rock-salt CsF
functional: PW91
hole mass (harmonic mean over directions): 1.842 m_e

CsCuCl$_{3}$ in C222$_{1}$, #20, (001) biaxial strain, ε = +0.5%
functional: DFT (PBEsol)
electron effective mass: 3.85 m_e

Co2Cu in I4/mcm
functional: DFT (LDA)
magnetic moment: 1.10 μB/atom

HfTaC2 in Cm, -3% biaxial strain in the (001) plane
functional: DFT (r2SCAN)
longest distance from Hf to its first shell of neighbours: 2.309 Å
strain normal to the (001) plane: 1.560 %

B1 InN, lattice parameters set to HfN values
functional: optB88-vdW
calculated band gap: 0.65 eV
observed: unstrained InN (phase not stated): band gap 0.7 eV (typical value)

BN in Fmm2, #42, at 1 GPa
functional: DFT (LDA)
calculated smallest direct gap: 4.450 eV
observed: BN (hexagonal (h-BN), P63/mmc): smallest direct gap 6.4 eV (film, 300 K, photocurrent spectroscopy)

BaPI in Cc, #9, (100) biaxial strain, ε = +1.2%
functional: HSE06@PBE
calculated smallest direct gap: 0.938 eV

GaAl$_{2}$Sb$_{3}$ in Imm2, #44, uniaxial strain ∥ [010]: +1%
functional: MACE-MPA-0 (machine-learned potential)
volume: 30.0 Å³/atom

Mn$_{2}$As in P4/nmm, #129, uniaxial strain ∥ [110]: -1.2%
functional: DFT (LDA)
magnetic moment: 1.66 μB/atom

cubic SrHfO3 in Pm-3m
functional: HSE06@PBE
calculated smallest direct gap: 5.862 eV
observed: SrHfO3 (Pnma): band gap 6.1 eV (film, spectroscopic ellipsometry)

BiF5 in I4/m
functional: PBE+D3(BJ)
lattice constant c: 4.336 Å
density: 5.228 g/cm³
mean distance to the nearest neighbour: 2.020 Å
observed: a = 6.565, c = 4.23 Å (tetragonal), density 5.55 g/cm³ (298 K)

ZrTa$_{3}$C$_{4}$ in C2/m, #12, (001) biaxial strain, ε = +1%
functional: DFT (r2SCAN)
longest distance from C to its first shell of neighbours: 2.316 Å
strain normal to the (001) plane: -0.485 %